PET-OMat-S+D3(BJ) (machine-learned potential) run on 3R-MoSe2, isolated sheet, 4-layer stack finished: cleavage energy = 0.59 J/m2
PBE+D3 run on hexagonal ZnSnN2 (11-20) (space group P-6m2), 5.4 Å thick film finished: density of states within about 0.2 eV of the Fermi level = 0.315 states/eV per atom
MACE-MPA-0 (machine-learned potential) run on monoclinic Hg3ZnSe2Te2 (010) (space group Cm), 6.6 Å thick film finished: surface energy = 0.12 J/m2
DFT-LDA run on orthorhombic PdS2, isolated sheet, thickness 1 layer (remark: doubtful: it includes the strain energy of another functional's geometry) finished: formation energy = -0.32 eV/atom
B3LYP run on orthorhombic W3MoSe6Te2 (space group Pmm2), As dopant on a Se site (As_Se) (site 3 of 3), substituted fraction x = 1/12 finished: calculated gap between filled and empty levels = 0.000 eV
LAK run on monoclinic ZrSn3S8 (space group P2/m), isolated sheet, 2-layer stack finished: electron affinity = 5.72 eV
PET-OMAD-S (machine-learned potential) run on PbSnS2 (space group Amm2), (010) surface, 8.1 Å film finished: surface energy = 0.35 J/m2
GGA-PBE run on AlN, slab model of the (10-10) surface, thickness ≈ 14 Å, Sc substituted for the outermost Al finished: mean distance to the nearest neighbour = 1.906 Å, height between the outermost atoms = 12.07 Å, distance from a replaced site to the nearest atom of the rest of the film = 2.005 Å
PBEsol+D3(BJ) run on Li3Mg2 (space group C2/m), (010) surface, 9.6 Å film finished: density of states within about 0.2 eV of the Fermi level = 0.488 states/eV per atom
GGA-PBEsol run on CoNiCu (space group Imm2), (100) surface, 3.7 Å film finished: surface energy = 2.48 J/m2
GGA-PBEsol run on orthorhombic GeSi3 (space group Pmma) finished: volume = 20.8 Å³/atom
DFT-LDA run on trigonal Zn2SSe (11-20) (space group P3m1), 9.9 Å thick film finished: surface energy = 0.51 J/m2
PW91 run on rock-salt ScP (001) (space group Fm-3m), 5.3 Å thick film (remark: doubtful) finished: density of states within about 0.2 eV of the Fermi level = 0.070 states/eV per atom
GGA-PBEsol run on tetragonal RuCuAl4 (space group P4/mmm) finished: density of states within about 0.2 eV of the Fermi level = 0.464 states/eV per atom
DFT-LDA run on fcc Cu (311), 4.3 Å thick film finished: work function = 4.74 eV; vs experiment: work function = 4.42 eV ((311) face)
GGA-PBEsol run on monoclinic Ag2PdSn (010) (space group P21/m), 9.4 Å thick film finished: work function = 4.64 eV
GGA-PBEsol run on cubic CdO (110) (space group Fm-3m), 8.5 Å thick film (remark: doubtful: it includes the strain energy of another functional's geometry) finished: surface energy = 1.37 J/m2; vs experiment: CdO (Fm-3m): mean surface energy = 0.5 J/m² (rough surface enthalpy from heat of dissolution of powder, heat of solution calorimetry)
PW91 run on orthorhombic Ti2CrN3 (010) (space group Immm), 8.4 Å thick film finished: work function = 3.31 eV
rev-vdW-DF2 run on hexagonal HfS2 (space group P63/mmc), isolated sheet, 4-layer stack finished: mean distance to the nearest neighbour = 2.563 Å, height between the outermost atoms = 21.71 Å, mean spacing of the layers = 6.192 Å
GGA-PBEsol run on GdPt3, (111) film, about 9 Å thick finished: density of states within about 0.2 eV of the Fermi level = 0.920 states/eV per atom, spin polarisation near the Fermi level = -1.09 %, largest spin moment on one atom = 6.930 μB
GGA-PBEsol run on MnP-type FeP (space group Pnma), (100) surface, 7.6 Å film (remark: not the ground state) finished: work function = 5.03 eV
GGA-PBE run on monoclinic Sn2PtSSe5 (space group Cm), isolated sheet, 2-layer stack (remark: doubtful) finished: hole mass (harmonic mean over directions) = 1.562 m_e
GGA-PBEsol run on orthorhombic PdGe finished: formation energy = -0.51 eV/atom
DFT-LDA run on 1T-HfSe2 (space group P-3m1), sheet, 5 layers finished: electron affinity = 5.42 eV
GGA-PBE run on hexagonal Sb2InP3 (11-20) (space group P-6m2), 9.3 Å thick film finished: mean distance to the nearest neighbour = 2.505 Å, distance between the film's outermost nuclei = 7.073 Å, shortest distance between two atoms = 2.290 Å
GGA-PBE run on Pb8C6SnGe (space group F-43m) finished: volume = 23.4 Å³/atom
GGA-PBEsol run on cubic Ge3N4 (space group I-43d), O dopant on a N site (O_N), substituted fraction x = 1/16 finished: lattice constant a = 6.847 Å, mean distance from the doped site to its 3 nearest neighbours = 1.932 Å, change in volume per atom = 1.752 %
GGA-PBE run on Zn2SiO4 phase II, neutral Si vacancy (V_Si), 28-atom cell, chemical potentials of the pure elements finished: formation energy = 14.04 eV
HSE06@PBE run on trigonal Na2PdC2 (11-20) (space group P-3m1), 6.7 Å thick film finished: electron affinity = 3.27 eV
r2SCAN meta-GGA run on cubic HgTe (110) (space group F-43m), 13.8 Å thick film finished: surface energy = 0.15 J/m2
LAK run on stishovite (SiO2), (100) surface plane, 10.5 Å thick film (remark: doubtful: it includes the strain energy of another functional's geometry) finished: surface energy = 1.27 J/m2; vs experiment: SiO2 (amorphous): mean surface energy = 0.259 J/m² (296 K, surface enthalpy, dried precipitated silica gel, heat of solution calorimetry)
GGA-PBEsol run on InSb (space group P3m1), Ge substituting for In, 1 in 18 finished: lattice constant a = 4.609 Å, lattice constant c = 7.508 Å, mean distance from the doped site to its 4 nearest neighbours = 2.723 Å, change in volume per atom = -0.537 %